Computed values

Experimentally, Cu2Si2U (I4/mmm) has a volume of 15.75 Å³/atom (diffraction). HSE gives Cu<sub>2</sub>Si<sub>2</sub>U (space group I4/mmm, No. 139) a cell volume per atom of 16 Å3/atom.
PET-MAD-S 1.6 (machine-learned potential) gives Y6As2SbBi3 (space group C2/m) (-1.5% uniaxial strain along [100]) a cell volume per atom of 29 Å3/atom.
Measurements on Lu2Si2O7 (C2/m) find a volume of 12.51 Å³/atom (293 K, diffraction). HSE predicts that thortveitite-type lutetium disilicate has a cell volume per atom of 13 Å3/atom.
DFT-LDA gives Au<sub>8</sub>InSn<sub>2</sub> (space group C2/m, No. 12) a cell volume per atom of 18 Å3/atom.
GGA-PBEsol predicts that AlNi<sub>12</sub>P<sub>3</sub> (space group P4/mmm, No. 123) has a cell volume per atom of 10 Å3/atom.
MACE-MPA-0 (machine-learned potential) predicts that Co<sub>3</sub>NiPd<sub>2</sub>Pt<sub>2</sub> (space group P-4m2, No. 115) has a cell volume per atom of 13 Å3/atom.
vdW-DF3-opt1 gives GeMo<sub>2</sub>Pd<sub>2</sub>Si (space group Pmc2<sub>1</sub>, No. 26) a cell volume per atom of 15 Å3/atom.
r²SCAN gives Fe<sub>2</sub>In<sub>3</sub>Mn (space group P4/mmm, No. 123) (remark: not the ground state; doubtful: it relaxed to a cell whose proportions differ from the given one's by over 8%) a cell volume per atom of 17 Å3/atom.
r²SCAN predicts that AlO<sub>3</sub>Si (space group P-31m, No. 162) has a cell volume per atom of 11 Å3/atom.
r²SCAN gives AgO<sub>6</sub>Sr<sub>2</sub>W (space group C2/m, No. 12) a cell volume per atom of 14 Å3/atom.
HSEsol predicts that CdGeLi<sub>2</sub>S<sub>3</sub>Se (space group Cm, No. 8) has a cell volume per atom of 21 Å3/atom.
r2SCAN-L gives LuAgO2 (space group P63/mmc) a cell volume per atom of 16 Å3/atom.
r2SCAN+SOC gives NPbScTi (space group P6<sub>3</sub>mc, No. 186) a cell volume per atom of 16 Å3/atom.
GGA-PBEsol predicts that AsNb<sub>3</sub>P<sub>3</sub>Ta (space group Cm, No. 8) (at 5 GPa) has a cell volume per atom of 16 Å3/atom.
GGA-PBEsol gives Ca<sub>3</sub>N<sub>6</sub>W<sub>2</sub> (space group I4/mmm, No. 139) (+2% biaxial strain in the (001) plane) a cell volume per atom of 14 Å3/atom.
In experiments on WCl6 (R-3) at ambient pressure, the volume is 25.50 Å³/atom (diffraction). PET-OMat-S+D3(BJ) (machine-learned potential) gives tungsten(VI) chloride (space group R-3, No. 148) (at 1.5 GPa) a cell volume per atom of 23 Å3/atom.